Ni2Zn2PAs in P4mm by DFT (PBEsol) -> cell volume per atom 13.1 Å3/atom
hexagonal boron nitride, external pressure of 1.5 GPa by WC -> average electron effective mass 0.47 m₀
Sr2IrO2S2 in Imm2 by DFT (PBE) -> theoretical density 5.859 g/cm^3, average distance from each atom to its closest neighbor 2.295 Å, length of lattice vector a 3.989 Å, lattice constant b 4.603 Å, c 14.31 Å, mean bond length between the Ir site and its 3 nearest neighbours 2.016 Å
lutetium sesquioxide in R-3 by DFT (PBE) (remark: doubtful) -> computed E_g (direct) 3.816 eV; vs experiment: Lu2O3 (cubic, Ia-3): band gap 5.8 eV
TaVN2 in P-6, +1.5% axial strain in the [1-100] direction by r2SCAN meta-GGA -> cell volume per atom 10.4 Å3/atom
In4SeS3 in P-3m1, ordering with P-3m1 symmetry, 17% of pairs unlike by MACE-MPA-0+D3(BJ) (machine-learned potential) -> Voigt–Reuss–Hill shear modulus 21.67 GPa, Hill Young's modulus E_H 54.40 GPa, maximum phonon frequency at Γ (simulation cell) 299.0 1/cm, ΔE relative to the P3m1 configuration 0.046 meV/atom, ν_H 0.255
cubic perovskite lead metastannate, external pressure of 9 GPa by HSE06@PBE -> computed E_gap 3.61 eV; vs experiment: PbSnO3 (Fd-3m) at ambient pressure: band gap 2.8 eV (powder, UV-vis diffuse reflectance)
titanium in Im-3m by r2SCAN meta-GGA -> cell volume per atom 17.2 Å3/atom; vs experiment: volume 17.68 Å³/atom (298 K, diffraction)
Be2Cd2HgSe5 in P3m1 by PET-MAD-S 1.6 (machine-learned potential) -> cell volume per atom 24.1 Å3/atom
B4N3P in Cm, shear strain of +3.6% between the [010] and [100] directions by DFT (PBEsol) -> average electron effective mass 0.43 m₀
TaGe in P6_3/mmc by r2SCAN meta-GGA -> density of states within about 0.2 eV of the Fermi energy 0.776 states/eV per atom, mean Fermi speed 4.421 10⁵ m/s
B2 WMo, -1.5% axial strain in the [111] direction by PET-OMAD-S (machine-learned potential) -> cell volume per atom 15.4 Å3/atom
Ru4CSi3 in R3 by DFT (PBEsol) -> formation energy per atom -0.27 eV atom⁻¹
beta-SnF2 in P212121, +2% uniaxial strain along [100] by rev-vdW-DF2 -> computed E_g (direct) 3.825 eV
HfNb2TiSi4 in R3m by r2SCAN meta-GGA -> theoretical density 6.274 g/cm^3, average distance from each atom to its closest neighbor 2.570 Å, length of lattice vector a 3.661 Å, c 35.88 Å, mean bond length between the Nb site and its 6 nearest neighbours 2.575 Å
Ta6FeNi in Pm-3 by DFT (PBE) -> cell volume per atom 16.5 Å3/atom
HgZnSSe in P3m1 by r2SCAN meta-GGA (remark: doubtful: it includes the strain energy of another functional's geometry) -> formation energy per atom -0.56 eV atom⁻¹
titanium(III) nitride by DFT (PBE) -> theoretical density 5.366 g/cm^3, average distance from each atom to its closest neighbor 2.123 Å, length of lattice vector a 4.247 Å, mean bond length between the Ti site and its 6 nearest neighbours 2.123 Å; vs experiment: density 5.43 g/cm³ (theoretical density), a = 4.242 Å (rock-salt, relaxed)
NaH6SeO6F in R3 by SevenNet-0 (machine-learned potential) -> elastic stiffness coefficient c44 16.21 GPa
antifluorite dilithium telluride in Fm-3m, +0.75% axial strain in the [001] direction by PET-MAD-S 1.6 (machine-learned potential) -> minimum optical phonon frequency ω_min at the Γ point (imaginary modes negative) 245.7 1/cm
KInS2 in R-3m, -0.75% biaxial strain in the (0001) plane by DFT (PBEsol) -> ε_⊥ (normal to the (0001) plane) 0.514 %
KLaTi2O6 in I-42m by DFT (PBEsol) -> cell volume per atom 11.7 Å3/atom
GaBP2 in P-4m2, lattice parameters set to InBP2 values by PBEsol+D3(BJ) (remark: without LO-TO splitting) -> highest Γ-point phonon frequency 604 1/cm
sphalerite-type cadmium(II) selenide, +3% axial strain in the [001] direction by bond-order (force field) (remark: without LO-TO splitting) -> highest Γ-point phonon frequency 225 1/cm; vs experiment: unstrained CdSe (zincblende, F-43m): zone-centre TO phonon 169 cm⁻¹ (300 K)
NaLuVO4 in Pbcm by PBE+U -> formation energy per atom -2.98 eV atom⁻¹
Ni3As4O14 in P-1 by r2SCAN meta-GGA -> highest spin moment of any atom 1.880 Bohr magnetons
TaTiC2 in P4/mmm, +0.8% axial strain in the [100] direction by DFT (PBE) -> cell volume per atom 10.8 Å3/atom
GaAl2P3 in P3m1 by DFT (PBE) -> cell volume per atom 21.1 Å3/atom
HfV4C3 in P6_3/mmc, +2% axial strain in the [0001] direction by r2SCAN meta-GGA -> cell volume per atom 11.3 Å3/atom
Ga2AlPAs2 in P3m1 by PET-OMat-S (machine-learned potential) -> cell volume per atom 22.7 Å3/atom
TlGaSeTe in P4mm by SCAN -> density of states within about 0.2 eV of the Fermi energy 0.357 states/eV per atom, mean Fermi speed 7.134 10⁵ m/s
Ge2ScGaTe5 in P3m1 by HSEsol -> computed E_gap 0.00 eV